Calculated properties

When Nb2 Ru9 Ta1 [P4/mmm] (-2.4% uniaxial deformation along [110]) is calculated with PBEsol, the theoretical VBM–CBM gap is 0.00 eV.
When Lu4 N3 P1 [Pm-3m] is calculated with PBE0, the theoretical VBM–CBM gap is 0.60 eV.
We ran PBEsol on LuPO4 [I41/amd] (on the lattice of LaPO4) and found that its theoretical VBM–CBM gap is 4.55 eV.
We ran revTPSS on Ag1 Au4 In1 [P-6m2] and found that its theoretical VBM–CBM gap is 0.00 eV.
When TaNbO5 [Pmn21] is calculated with HSE06@PBE, the theoretical VBM–CBM gap is 4.07 eV.
When Sn2GeO3 [P-6m2] is calculated with PBEsol, the theoretical VBM–CBM gap is 0.00 eV.
When gamma-TiH [P4_2/mmc] (+1.5% (001) biaxial strain) is calculated with r²SCAN, the theoretical VBM–CBM gap is 0.00 eV.
When B1 Ba3 O3 P1 [P6_3/mmc] (-1% (0001) biaxial strain) is calculated with HSE06@PBE, the theoretical VBM–CBM gap is 2.21 eV.
When α-CsPbI3 [Pm-3m] is calculated with GLLB-SC, the theoretical VBM–CBM gap is 2.57 eV.
When ordered Sc0.8In0.2N [I4/mmm] is calculated with PBEsol0, the theoretical VBM–CBM gap is 1.91 eV.
We ran GW (G0W0@PBEsol) on KNbO3 [Pm-3m] (+2.25% biaxial strain in the (001) plane) and found that its theoretical VBM–CBM gap is 2.41 eV.
We ran PBEsol on W3Mo5N8 [P3m1] (+3% biaxial strain in the (0001) plane) and found that its theoretical VBM–CBM gap is 0.00 eV.
We ran r2SCAN+SOC on Br6 Cs2 Sn1 [Fm-3m] (in the Cs2SnI6 lattice) and found that its theoretical VBM–CBM gap is 2.13 eV.
When perovskite CsCdF3 (+3.6% [001] uniaxial strain, lateral dimensions fixed) is calculated with PBE, the theoretical VBM–CBM gap is 3.11 eV.
Experimentally, Al1 Pt1 (P213) has a band gap of 0 eV (a metal, no gap). When Al1 Pt1 [P4/mmm] is calculated with r²SCAN, the theoretical VBM–CBM gap is 0.00 eV.
We ran PBE on Nb1 Si2 Tl1 [P6_3mc] and found that its theoretical VBM–CBM gap is 0.00 eV.
We ran PBE on O9 Sr3 Ti2 Zr1 [P4/mmm] (2 GPa) and found that its theoretical VBM–CBM gap is 1.81 eV.
Measurements on unstrained Sn3N4 (γ, spinel, Fd-3m) find a band gap of 1.55 eV. We ran PBE0 on β-Sn3N4 [P63/m] (+2% uniaxial strain along [0001]) and found that its theoretical VBM–CBM gap is 2.05 eV.
We ran HSE06@PBE on AlBNAs [P3m1] (at 5 GPa) and found that its theoretical VBM–CBM gap is 1.19 eV.
When Ga2 Na2 S1 Se3 [P3m1] (in the In2Ga2SSe3 lattice) is calculated with PBE+D3(BJ), the theoretical VBM–CBM gap is 0.00 eV.
We ran HSE06 on S2 Se3 Sn8 Te3 [Pmm2] (+2% (010) biaxial strain) and found that its theoretical VBM–CBM gap is 0.17 eV.
When C1 Hf1 N3 Zr3 [P3m1] (shear strain of +1.5% between the [1-100] and [0001] directions) is calculated with LDA, the theoretical VBM–CBM gap is 0.00 eV.
When Li8 O6 Pb1 [R-3] is calculated with PBE0@PBE, the theoretical VBM–CBM gap is 4.75 eV.
We ran WC on As1 N2 Zr2 [I4/mmm] (2 GPa) and found that its theoretical VBM–CBM gap is 0.00 eV.
When ordered KCl0.5Br0.5 [R-3m] (-3% (0001) biaxial strain) is calculated with r2SCAN+rVV10, the theoretical VBM–CBM gap is 5.16 eV.
When As1 Ba3 O8 P1 [R3m] (+4.5% [0001] uniaxial strain, lateral dimensions fixed) is calculated with GLLB-SC, the theoretical VBM–CBM gap is 7.49 eV.
In the lab, unstrained SiO2 (quartz, P3121) shows a band gap of 9.0 eV (approximate). When low quartz (SiO2) (+0.8% (0001) biaxial strain) is calculated with r²SCAN, the theoretical VBM–CBM gap is 6.53 eV.
We ran HSE06 on I1 Na1 Si1 Sr2 [P4mm] (-2% uniaxial deformation along [001]) and found that its theoretical VBM–CBM gap is 0.31 eV.
As measured, Se2 Sn1 (phase not stated) has a band gap of 1.0 eV (indirect, bulk). We ran HSE06@PBE on Se2 Sn1 [Ibam] and found that its theoretical VBM–CBM gap is 2.12 eV.
We ran HSE06@PBE on ordered Cd0.75Zn0.25Se [P2_1] (+1.5% [001] uniaxial strain, lateral dimensions fixed) and found that its theoretical VBM–CBM gap is 1.52 eV.
As measured, unstrained Br1 K1 (rock salt, Fm-3m) has a band gap of 7.4 eV (mostly low-temperature values). We ran GW (G0W0@PBE) on Br1 K1 [Fm-3m] (in the KI lattice) and found that its theoretical VBM–CBM gap is 6.51 eV.
We ran HSE06@PBE on In4 S1 Se1 Te2 [P3m1] (P3m1 configuration, 25% heteroatomic pairs) (remark: doubtful: the gap is so narrow that the bands may be crossed or inverted) and found that its theoretical VBM–CBM gap is 0.12 eV.